When ScAl$_3$ (scandium trialuminide) (space group Pm$\bar{3}$m, cubic) (on the lattice of RhAl3) is calculated with r²SCAN (remark: doubtful), the Fermi velocity averaged over the Fermi surface is 9.167 10⁵ m/s.
When TaNbP2 (space group P4/mmm) is calculated with TPSS (remark: doubtful), the Fermi velocity averaged over the Fermi surface is 6.355 10⁵ m/s.
We ran LDA on CsCl-type PdMg (+1% biaxial strain in the (001) plane) (remark: doubtful) and found that its Fermi velocity averaged over the Fermi surface is 6.636 10⁵ m/s.
When cubic rhenium trioxide (space group Pm$\bar{3}$m, cubic) (+2.4% biaxial strain in the (001) plane) is calculated with r²SCAN, the Fermi velocity averaged over the Fermi surface is 8.492 10⁵ m/s, the ħω_p (directional average) is 5.634 eV, the intraband plasma energy for polarisation parallel to the basal plane is 5.568 eV, the bare c-axis plasma frequency ω$_p$,c is 5.764 eV, the orientation-averaged ρλ product is 13.42 10⁻¹⁶ Ω m² and the ρλ perpendicular to the c-axis is 13.47 10⁻¹⁶ Ω m². In the lab, ReO3 (Pm-3m) shows a plasma energy of 5.5 eV (by Drude analysis of optical data, on a bulk sample). In the lab, unstrained ReO3 (Pm-3m) shows a plasma energy of 5.5 eV.
When Cu$_2$AgNi (space group I4/mmm, tetragonal) is calculated with PBEsol, the Fermi velocity averaged over the Fermi surface is 5.715 10⁵ m/s, the Voigt–Reuss–Hill shear modulus is 52.47 GPa, the isotropic Young's modulus in the Voigt–Reuss–Hill (VRH) scheme is 142.4 GPa, the C11 is 204.1 GPa, the C12 is 142.3 GPa and the C13 is 150.9 GPa.
When L11 PtCu (space group R-3m) (at 15 GPa) is calculated with PBE, the Fermi velocity averaged over the Fermi surface is 7.970 10⁵ m/s, the ħω_p (directional average) is 7.380 eV, the intraband plasma energy for polarisation parallel to the basal plane is 8.248 eV, the bare c-axis plasma frequency ω$_p$,c is 5.227 eV, the orientation-averaged ρλ product is 7.833 10⁻¹⁶ Ω m² and the ρλ perpendicular to the c-axis is 6.403 10⁻¹⁶ Ω m².
We ran r²SCAN on CdTi$_2$ (space group I4/mmm, tetragonal) (remark: doubtful) and found that its Fermi velocity averaged over the Fermi surface is 2.573 10⁵ m/s.
We ran r²SCAN on Ag (space group Fm-3m) and found that its Fermi velocity averaged over the Fermi surface is 14.68 10⁵ m/s, its ħω_p (directional average) is 9.334 eV and its orientation-averaged ρλ product is 8.509 10⁻¹⁶ Ω m². In the lab, it shows a plasma energy of 9.1 eV (Drude model parameter).
When α-Ta2C (space group P-3m1) (-3.6% biaxial strain in the (0001) plane, other dimensions held) is calculated with r²SCAN (remark: doubtful), the Fermi velocity averaged over the Fermi surface is 4.494 10⁵ m/s.
We ran r²SCAN on B2 OsTi (space group Pm$\bar{3}$m, cubic) (remark: doubtful) and found that its Fermi velocity averaged over the Fermi surface is 6.554 10⁵ m/s.
When B2 PdCu (space group Pm-3m) (+2% uniaxial strain along [110], other dimensions held) is calculated with PBEsol, the Fermi velocity averaged over the Fermi surface is 3.660 10⁵ m/s, the ħω_p (directional average) is 5.871 eV, the orientation-averaged ρλ product is 8.813 10⁻¹⁶ Ω m², the ΔE vs. the undeformed cell is 4.584 meV atom⁻¹ and the uniaxial tensile stress (negative in compression) is 5.519 GPa.
When hcp rhenium (space group P6$_3$/mmc, hexagonal) (+1.5% biaxial strain in the (10-10) plane) is calculated with PBEsol (remark: doubtful), the Fermi velocity averaged over the Fermi surface is 5.099 10⁵ m/s.
We ran MS2 on B2 AlIr (space group Pm$\bar{3}$m, cubic) (at 10 GPa) and found that its Fermi velocity averaged over the Fermi surface is 5.087 10⁵ m/s.
We ran optB86b-vdW on Ga$_2$Y (space group P6/mmm, hexagonal) (-2.25% biaxial strain in the (11-20) plane) and found that its Fermi velocity averaged over the Fermi surface is 6.156 10⁵ m/s.
We ran PBE on In$_2$CuAg (space group P3m1, trigonal) (remark: doubtful) and found that its Fermi velocity averaged over the Fermi surface is 9.467 10⁵ m/s.
We ran PBE+rVV10L on hexagonal close-packed osmium (remark: doubtful) and found that its Fermi velocity averaged over the Fermi surface is 7.756 10⁵ m/s.